DFT results

crystal	symmetry	case	experiment	theory	result
SrCuCrF6	P-31c	-	-	DFT-r2SCAN	largest spin moment on one atom 2.910 μB
δ-HfN	-	-	C44 = 150 GPa (295 K, neutron scattering), Poisson's ratio = 0.28 (sound velocity), Debye temperature = 291 K (NaCl type, 298 K, diffraction, X-ray Debye-Waller factors)	WC	elastic constant C44 122.1 GPa; Poisson's ratio (Hill average) 0.256; longitudinal speed of sound in a polycrystal 5.983 km/s; transverse speed of sound in a polycrystal 3.426 km/s; elastic Debye temperature 502.8 K
WS2	-	isolated sheet	-	DFT-HSE06	computed band gap 2.47 eV
BaZrNi10	P6/mmm	+2% equibiaxial strain in (0001)	-	DFT-PBE	volume 14.3 Å³ per atom
SnSi3CGe3	Cm	+1.5% equibiaxial strain in (010)	-	PET-OMAD-S (machine-learned potential)	volume 19.6 Å³ per atom
BaSnZr2O6	Pmm2	+1% equibiaxial strain in (001)	-	PET-MAD-S 1.6 (machine-learned potential)	volume 14.9 Å³ per atom
WTiSe2Te2	P-6m2	ε_biax = +1.5% in the (0001) plane, all other strains zero	-	rev-vdW-DF2	mean distance to the nearest neighbour 2.675 Å; shortest distance from Ti to its first shell of neighbours 2.602 Å; longest distance from Ti to its first shell of neighbours 2.602 Å
Cu6PtGa	P4/mmm	-3% equibiaxial strain in (110)	-	RPBE	density of states within about 0.2 eV of the Fermi level 0.349 states/eV per atom